When TaHf3C in Pm-3m is calculated with PBEsol, the bulk modulus is 168 GPa.
When Mo (Im-3m) is measured, the product of resistivity and mean free path is 7.7 10⁻¹⁶ Ω m² (film, 295 K, by Fuchs' model, Fuchs-Sondheimer fit of resistivity against thickness). When unstrained Mo (Im-3m) is measured, the plasma energy is 5.78 eV (from infrared Drude fit, optical). We ran LDA (VWN) on Mo (uniaxial strain ε = +0.5% along [110]) and found that its density of states within about 0.2 eV of the Fermi level is 0.636 states/eV per atom, its mean Fermi velocity is 7.859 10⁵ m/s, its Drude plasma energy (mean over directions) is 8.646 eV and its resistivity times mean free path, ρλ (mean over directions) is 6.026 10⁻¹⁶ Ω m².
When Al5Ir4Ta in P4/mmm is calculated with MACE-MPA-0 (machine-learned potential), the elastic constant C44 is 129.9 GPa, the Poisson's ratio (Hill average) is 0.316, the longitudinal speed of sound in a polycrystal is 5.396 km/s, the transverse speed of sound in a polycrystal is 2.799 km/s and the elastic Debye temperature is 385.3 K.
We ran rev-vdW-DF2 on Rb2TlKH4 in Cmmm (remark: without LO-TO splitting) and found that its highest zone-center phonon frequency is 792 cm-1.